Calculations on SnMoSi (#153) with HSE06@PBE yield a computed minimum direct energy gap of 0.827 eV.

Calculations on a two-dimensional crystal of Ga3Al5Te4Se4 (biaxial strain ε_∥ = +0.8%) with HSE06@PBE yield a computed minimum direct energy gap of 1.997 eV.

With HSE06@PBE, we obtain for Al2ZnO4 spinel (#227) a computed minimum direct energy gap of 5.994 eV.

Calculations on WMoTe4 (P-6m2) with PBEsol yield a computed minimum direct energy gap of 0.913 eV.

With HSE03, we obtain for ScMgSe2I (#119) (pressurized to 4.5 GPa) a computed minimum direct energy gap of 2.507 eV.

With r²SCAN, we obtain for ScLuSi2O7 (#5) (+3.6% isotropic strain within the (100) plane) a computed minimum direct energy gap of 5.004 eV.

With HSE06, we obtain for ZrLa2BaO6 (#14) (under uniaxial strain of -3% in the [010] direction) a computed minimum direct energy gap of 3.812 eV.

Calculations on ordered Ga0.5Al1.5O3 (#146) with PBE0 yield a computed minimum direct energy gap of 7.516 eV. When Ga0.5Al1.5O3 (alloy, R-3c) is measured, the band gap is 7.88 eV (film, XPS energy-loss onset).

Calculations on 6H-GeC (#186) (initial space group P63mc) with PBEsol+D3(BJ) yield a computed minimum direct energy gap of 3.273 eV.

With PBEsol, we obtain for Al2InAs3 (#156) (in the unit cell of InAl2P3) a computed minimum direct energy gap of 1.250 eV.

With GW (G0W0 from PBE), we obtain for Al2Ga2AsP3 (#42) (+2% strain along [010], no Poisson relaxation) a computed minimum direct energy gap of 2.001 eV.

Calculations on GaIn5N6 (#156) with r²SCAN yield a computed minimum direct energy gap of 0.185 eV.